Calculations on ordered Ga0.25Al0.75N (space group P-43m) (under 4 GPa pressure) with CHGNet 0.3.0 (machine-learned potential) yield a volume of 10.7 Å³ per atom.

Calculations on TiZrPb2O6 (space group P4mm) (biaxial ε_∥ = -0.5%, (001) plane) with PET-OMAD-S (machine-learned potential) yield a volume of 13.4 Å³ per atom.

Calculations on InNiCsF6 (space group Imma) with PBE+U yield a volume of 17.7 Å³ per atom.

With PBEsol, we obtain for AlGaO3 (space group Cm) a volume of 10.0 Å³ per atom.

Calculations on ZnF2 (space group Fm-3m) with PBE yield a volume of 10.9 Å³ per atom. In the lab, ZnF2 (P42/mnm) shows a volume of 11.56 Å³/atom (293 K, diffraction).

Calculations on TiZrHfN3 (space group P3m1) (biaxial ε_∥ = +2.25%, (0001) plane) with SevenNet-0 (machine-learned potential) yield a volume of 11.4 Å³ per atom.

Calculations on NiPtSi2 (space group Pmc21) (biaxial ε_∥ = +1%, (010) plane) with LDA yield a volume of 13.3 Å³ per atom.

With vdW-DF-cx, we obtain for La3Si2N3O4 (space group Immm) (biaxial ε_∥ = +1.5%, (001) plane) a volume of 11.9 Å³ per atom.

With PBE, we obtain for Ta6BSi2 (space group P-62m) a volume of 15.6 Å³ per atom.

Calculations on SnSSe (space group C2) (ordered, space group I212121) with MACE-MPA-0 (machine-learned potential) yield a volume of 31.0 Å³ per atom.

Calculations on WC-type VN (space group P-6m2) with PBE yield a volume of 8.6 Å³ per atom. Experimentally, VN (Fm-3m) has a volume of 8.79 Å³/atom (diffraction).

Calculations on Mo2SeTe3 (space group P3m1) with rev-vdW-DF2 yield a volume of 24.0 Å³ per atom.

Calculations on SnGeSb4Te8 (space group C2/m) (biaxial ε_∥ = -0.8%, (100) plane) with PBE yield a volume of 30.9 Å³ per atom.

With PBEsol, we obtain for MgCd3S2Se2 (space group Amm2) a volume of 25.9 Å³ per atom.

Calculations on Pd6GeSi2 (space group P-62m) (uniaxially strained by +1% along [11-20]) with PBEsol yield a volume of 14.2 Å³ per atom.

Calculations on ordered Zr0.5Ti0.5O2 (space group P2/c) with rigid-ion Morse (force field) yield a volume of 12.8 Å³ per atom.